NiAu2Zn3, (101) film, about 9 Å thick (on the ordered crystal's own axes)
functional: PBEsol
work function: 4.52 eV

M-YNbO$_4$, Y-site Cd, 1-in-4 replacement
functional: r²SCAN
substitution energy: 9.39 eV

Mn$_3$Ga (#194)
functional: HSE06
remark: not the ground state
density of states within about 0.2 eV of the Fermi level: 0.379 states/eV per atom
spin polarisation near the Fermi level: -45.00 %
largest spin moment on one atom: 3.399 μB
experiment: Mn3Ga (I4/mmm): ordered moment = 3 μB (powder, for Mn, neutron diffraction)

ordered Sr$_{0.5}$Ca$_{0.5}$Mg$_2$AsP (#65)
functional: LDA
mean electron mass: 0.28 m_e

Cs2PbCl2Br2 (I4/mmm), (100) surface, 5.6 Å film
functional: PBEsol
electron affinity: 2.12 eV

ordered Hf$_{0.5}$Zr$_{0.5}$SnS$_4$ (#10), neutral Cu at an interstitial site, 24-atom cell, chemical potentials of the pure elements
functional: SCAN+rVV10
remark: doubtful: it includes the strain energy of another functional's geometry
defect formation energy: -0.45 eV

ZrNbO4 (I41md)
functional: SevenNet-0 (machine-learned potential)
lowest optical phonon at the zone centre (negative if imaginary): 76.69 cm⁻¹

Sc$_2$Hf$_3$NbN$_6$ (#12), N-site P (site 1 of 2), 1-in-18 replacement
functional: r²SCAN
density of states within about 0.4 eV of the Fermi level: 0.259 states/eV per atom

Ti2Ru3RhAl2 (Pmm2), Fe substituting for Ru (next to 2 Al, 2 Rh, 4 Ru and 6 Ti), 1 in 12
functional: PBEsol
substitution energy: 0.68 eV

Hf$_2$RhZn (#123)
functional: r²SCAN
volume: 17.5 Å³/atom

Cs$_2$Ca$_2$H$_2$Cl$_3$F (#69)
functional: MS0
theoretical band gap: 4.20 eV

Rh5Al (Cmmm), Zn substituting for Al, 1 in 6
functional: r²SCAN
lattice constant a: 3.790 Å
lattice constant b: 11.45 Å
lattice constant c: 3.786 Å
mean distance from the doped site to its 12 nearest neighbours: 2.695 Å
change in volume per atom: 0.000 %

Hf2ZrTiSe8 (C2/m), Bi substituting for Hf, 1 in 8
functional: r²SCAN+D3(BJ)
substitution energy: 4.21 eV

MnAu$_3$Cu$_4$ (#51), Mn-site Fe, 1-in-4 replacement
functional: r²SCAN+rVV10
density of states within about 0.4 eV of the Fermi level: 0.352 states/eV per atom
spin polarisation near the Fermi level: -19.94 %
net spin moment of the cell: 16.32 μB
largest spin moment on one atom: 4.215 μB

HfWCr4 (F-43m), Mn substituting for Cr, 1 in 16
functional: r²SCAN
substitution energy: 0.08 eV

reidite (ZrSiO4) (I41/a)
functional: HSE06
theoretical widest gap near the Fermi level: 5.981 eV
theoretical gap between filled and empty levels: 5.981 eV
experiment: ZrSiO4 (body-centred tetragonal, I41/amd): band gap = 6.5 eV (approximate experimental value)

Ag$_2$NiGaF$_8$ (010) surface (#65), 3.7-Å-thick slab
functional: r²SCAN+rVV10
remark: doubtful: it includes the strain energy of another functional's geometry
surface energy: 0.31 J/m2

delafossite ScAgO$_2$ (11$\bar{2}$0) surface, 6.4-Å-thick slab
functional: optB88-vdW
theoretical smallest direct gap: 2.403 eV

Ba$_2$SrZn$_3$O$_6$ (#5)
functional: r²SCAN
energy of formation: -2.27 eV/atom

Li$_2$CaHfF$_8$ (#82), neutral H at an interstitial site, 24-atom supercell
functional: LDA
remark: doubtful: differences from other cells or methods may come from unequal k-meshes, smearings or other settings
largest spin moment on one atom: 0.237 μB

Mg$_8$N$_4$HF$_3$ (#166)
functional: PBEsol
onset of strong absorption (10 per μm): 3.457 eV
reflectance at 589 nm: 16.24 %
refractive index at 589 nm: 2.344
extinction coefficient at 589 nm: 0.108
refractive index at 193 nm: 2.057
extinction coefficient at 193 nm: 0.767

CaBiTe$_2$Br (#12)
functional: r²SCAN
volume: 36.9 Å³/atom

Si2C (P2/m), neutral C interstitial, 24-atom cell
functional: r²SCAN
density of states within about 0.4 eV of the Fermi level: 0.142 states/eV per atom

Sr$_3$PbCu$_2$O$_6$ (#5)
functional: HSE06
remark: doubtful: the cells may be in different spin or electronic states, so their differences needn't come from the stated change
theoretical band gap: 2.31 eV